Compound  Symmetry  Case  Functional  Remark  Result  expt.
F<sub>6</sub>MoNi  R-3, no. 148  -1.2% strain applied along the [0001] axis  DFT (PBEsol)  -  maximum site-projected spin moment 1.514 μB; strain energy E<sub>s</sub> 0.335 meV/atom; uniaxial stress (tension positive) -0.688 GPa  -
matlockite-type gadolinium oxychloride  -  +1.5% strain applied along the [001] axis  DFT (PBEsol)  -  maximum site-projected spin moment 6.780 μB; strain energy E<sub>s</sub> 0.569 meV/atom; uniaxial stress (tension positive) 0.827 GPa  -
Cl<sub>6</sub>InMgTi  P312, no. 149  -  PBEsol0  -  maximum site-projected spin moment 0.890 μB  -
CsVAs2O7  C2  -  hybrid DFT (HSE06)  -  maximum site-projected spin moment 1.874 μB  -
Fe<sub>6</sub>NiPt  Fm-3m, no. 225  -  DFT (PBEsol)  -  maximum site-projected spin moment 2.603 μB; G<sub>Hill</sub> 49.74 GPa; Hill-averaged Young's modulus 134.7 GPa; C<sub>11</sub> 176.4 GPa; C<sub>12</sub> 142.9 GPa; C<sub>44</sub> 98.96 GPa  -
NaFe2BiO6  R3  spins alternating (0001) planes  hybrid DFT (HSE06)  -  maximum site-projected spin moment 4.108 μB  -
Al<sub>10</sub>TiW  P312, no. 149  (0001)-plane biaxial strain: +1.5%, cell clamped out of plane  SCAN+rVV10  doubtful  maximum site-projected spin moment 0.740 μB  -
Cu<sub>2</sub>MnSe<sub>4</sub>Si  I-42m, no. 121  -  hybrid DFT (HSE06)  -  maximum site-projected spin moment 4.439 μB  -
Br<sub>4</sub>CrLi<sub>2</sub>  C2/m, no. 12  -  DFT (r2SCAN)  -  maximum site-projected spin moment 3.784 μB  -
Ca2CrO3Cl  P4/nmm  -  HSE06+D3(BJ)  -  maximum site-projected spin moment 2.495 μB  -
Sn2Pd2Nd  I4/mmm  -  PBEsol+SOC  -  maximum site-projected spin moment 3.129 μB; maximum absolute local orbital moment 2.789 μB  -
Bi<sub>2</sub>CoFeO<sub>8</sub>  Cmmm, no. 65  -  WC  doubtful: the result may owe much to the strain of another method's geometry  maximum site-projected spin moment 1.993 μB  -
tetragonal bismuth ferrite  -  -  r2SCAN+rVV10  -  maximum site-projected spin moment 3.935 μB; median energy of optical transitions 5.411 eV  BiFeO3 (R3c): ordered moment = 3.8 μB (for Fe, approximate)
F<sub>6</sub>NiTa  C2/m, no. 12  -  DFT-LDA  -  maximum site-projected spin moment 1.006 μB  -
FeKSe<sub>2</sub>  C2/c, no. 15  (001) biaxial strain, ε = +1.5%  TASK  -  maximum site-projected spin moment 3.577 μB  unstrained FeKSe2 (C2/c): ordered moment = 3 μB (for Fe, give or take 0.2)
Co<sub>3</sub>Zn<sub>2</sub>  P4/mmm, no. 123  -  DFT (PBEsol)  -  maximum site-projected spin moment 1.637 μB  -
FeLaNSn  P4/nmm, no. 129  moments aligned ferromagnetically  hybrid DFT (HSE06)  -  maximum site-projected spin moment 2.958 μB  -
Fe<sub>4</sub>Pt  I4/m, no. 87  magnetic ordering: UUD  MGGAC  -  maximum site-projected spin moment 2.828 μB  -
FeO<sub>6</sub>Sb<sub>2</sub>Sr  R3, no. 146  at the lattice parameters of CaFeSb<sub>2</sub>O<sub>6</sub>  LDA+U  -  maximum site-projected spin moment 3.594 μB  -
CaReF6  R-3  -1.6% uniaxial strain along [0001]  DFT (PBEsol)  -  maximum site-projected spin moment 2.348 μB; median energy of optical transitions 10.73 eV  -
Hg<sub>2</sub>MgMn<sub>3</sub>Te<sub>6</sub>  C2, no. 5  -  DFT (PBEsol)  -  maximum site-projected spin moment 4.247 μB  -
Mg<sub>2</sub>O<sub>3</sub>V  Immm, no. 71  -2% strain applied along the [010] axis  DFT (PBEsol)  -  maximum site-projected spin moment 2.281 μB; strain energy E<sub>s</sub> 4.235 meV/atom; uniaxial stress (tension positive) -7.266 GPa  -
C<sub>4</sub>H<sub>12</sub>Cl<sub>2</sub>CoN<sub>20</sub>  P4nc, no. 104  -  DFT (r2SCAN)  -  maximum site-projected spin moment 0.905 μB  -
Mn6Te5S  R3  -0.8% uniaxial strain along [11-20]  DFT (r2SCAN)  -  maximum site-projected spin moment 4.388 μB; strain energy E<sub>s</sub> 0.335 meV/atom; uniaxial stress (tension positive) -0.570 GPa  -